First-principles data

Compound  Space group  System  Theory  Remark  Result  experiment
Ti3Pt2NiGe3  P3m1  -  LDA  -  calculated band gap 0.82 eV  -
PdTi6Sb2  P31m, trigonal  neutral Ti vacancy (V_Ti) (13-fold site), supercell of 27 atoms  r2SCAN-L  -  density of states N(E) averaged over approximately E_F ± 0.4 eV 1.054 states/eV per atom  -
AlNiMoTa  F-43m, cubic  (110)-oriented surface, t_film = 8.7 Å  PBEsol  -  density of states N(E) averaged over approximately E_F ± 0.2 eV 0.788 states/eV per atom  -
MoW4TaN6  P3m1, trigonal  neutral W vacancy (V_W) (site 3 of 4), supercell of 48 atoms  HSE06  -  density of states N(E) averaged over approximately E_F ± 0.4 eV 0.458 states/eV per atom  -
Ga12PdY4  Im-3m, cubic  neutral Y vacancy (V_Y), 34-atom supercell, referenced to the pure elements  PBEsol  doubtful  ΔE_f 3.47 eV  -
Y2Ni4GeSb3  C222  Mn substituting for Ni (site 2 of 3), 1 in 12  PBEsol+DMFT  -  largest lasting magnetic moment of any d shell in the paramagnetic regime 2.918 μB; largest instantaneous d-shell magnetic moment 3.187 μB  -
NaH4AsO5  P21/m  Sn substituting for As, 1 in 4  DD-RSH-CAM  -  calculated electronic gap between occupied and empty levels 7.320 eV; total spin magnetic moment of the cell 1 μB; maximum site-projected spin moment 0.902 μB  -
Mg6CdZnO8  Cmmm  Ca substituting for Mg (site 2 of 2), 1 in 12  M06-SX  -  calculated largest energy gap near the Fermi level 4.049 eV; calculated electronic gap between occupied and empty levels 4.049 eV  -
InLaPo2  Amm2, orthorhombic  -  r2SCAN  -  calculated min. direct gap 0.318 eV  -
Mg2Co3Ga  -  (10-10) film, about 8 Å thick (on the ordered crystal's own axes), with Ru for the outermost Co  HSE06  doubtful  work function 3.78 eV  -
WB2  R-3m, rhombohedral  -  r2SCAN+SOC  -  volume 9.5 Å³ per atom  WB2 (P6/mmm): volume 8.03 Å³/atom (diffraction)
Rh4ZrSc5  P4/mmm, tetragonal  (110)-oriented surface, t_film = 4.5 Å  LDA  doubtful: it includes the strain energy of another functional's geometry  surface energy 1.75 J/m2  -
Ta2NbMoSe8  P-6m2  In substituting for Nb, 1 in 4  LDA  doubtful: the cells may differ in a second way, such as a distortion that only some of them made, so their differences needn't come from the stated change  density of states N(E) averaged over approximately E_F ± 0.4 eV 0.501 states/eV per atom  -
Ga3BP4  P-4m2  Cd substituting for Ga (site 2 of 2), 1 in 12  LDA  -  calculated largest energy gap near the Fermi level 0.258 eV; calculated electronic gap between occupied and empty levels 0.000 eV  -
Zr3TiCo4Ge4  Pm  -  PET-OMat-S (machine-learned potential)  -  volume 15.2 Å³ per atom  -
La4NS3Cl3  P63mc, hexagonal  Si replacing N (Si_N), 1 in every 4 substituted  optPBE-vdW  -  total spin magnetic moment of the cell 1 μB; maximum site-projected spin moment 0.198 μB  -